Calculated properties

Compound	Space group	System	Theory	Remark	Volume [Å³ per atom]	observed
Fe3Ni3Cd2C2	P4mm	-	DFT (PBE)	-	11.7	-
Fe₃Ag₃Se₄	Cm	-	DFT (PBEsol)	-	19.2	-
Sr₂CaMoO₆	Fm3̄m	pressurized to 4.5 GPa	PET-OMat-S (machine-learned potential)	-	13.9	Sr2CaMoO6 (P21/c) at ambient pressure: volume = 13.79 Å³/atom (diffraction)
YScO₃	Pm3̄m	-	DFT (PBE)	-	13.0	-
WMoO6	P4/mmm	-	DFT (PBE)	-	14.0	-
ordered InP₀.₅Sb₀.₅	P3m1	-	WC	-	29.7	-
ErYHgCd	F4̄3m	-	DFT (PBEsol)	-	24.9	-
2H-WTe₂	-	biaxially strained by -3% in the (0001) plane	PBE+rVV10L	-	24.4	-
ZrMoO₅	Pm	biaxially strained by +0.5% in the (010) plane	DFT (PBE)	-	14.2	-
CaPbF₄	R3̄m	biaxially strained by -1% in the (0001) plane	PET-MAD-S 1.6 (machine-learned potential)	-	15.3	-
WMoS2Se2	P3m1	-	GFN1-xTB (tight binding)	-	18.1	-
InGaNAs	R3m	-	DFT (PBE)	-	19.7	-
rhombohedral BiFeO3	R3c	-1.5% biaxial strain in the (0001) plane	PET-OMat-S (machine-learned potential)	not the ground state	12.7	unstrained BiFeO3 (R3c): volume = 12.48 Å³/atom (diffraction)
W6MoN7	Cm	-0.5% uniaxial strain along [010]	DFT (PBE)	-	10.3	-
IrCo	R3̄m	uniaxial [112̄0] strain of -0.8%	DFT (PBE)	not the ground state	12.9	-
BN	Fmm2	-	r²SCAN+rVV10	-	8.9	BN (F-43m): volume = 5.91 Å³/atom (diffraction)
Ti₃TaSi₄	Pmmm	-	MACE-MPA-0 (machine-learned potential)	-	14.8	-
PbGe₂C	P3m1	pressurized to 6 GPa	rev-vdW-DF2	-	18.1	-
thortveitite-type Zn₂V₂O₇	-	uniaxial [100] strain of -1.2%	MACE-MPA-0+D3(BJ) (machine-learned potential)	-	12.4	unstrained Zn2V2O7 (C2/m): volume = 12.71 Å³/atom (diffraction)
HfN	P6₃/mmc	-	DFT-LDA	-	11.1	HfN (Fm-3m): volume = 11.53 Å³/atom (diffraction)
diamond cubic Si	Fd-3m	-	WC	-	20.4	volume = 20.02 Å³/atom (diffraction)
ZrWN₂	R3̄m	-	PET-OMAD-S (machine-learned potential)	-	10.7	-
Hf₅N₅O₂	C2/m	biaxially strained by -0.8% in the (001) plane	DFT (PBE)	-	11.6	-
Hf4SSe6Te	Pm	+1.2% biaxial strain in the (001) plane	PBE+D3(BJ)	-	25.0	-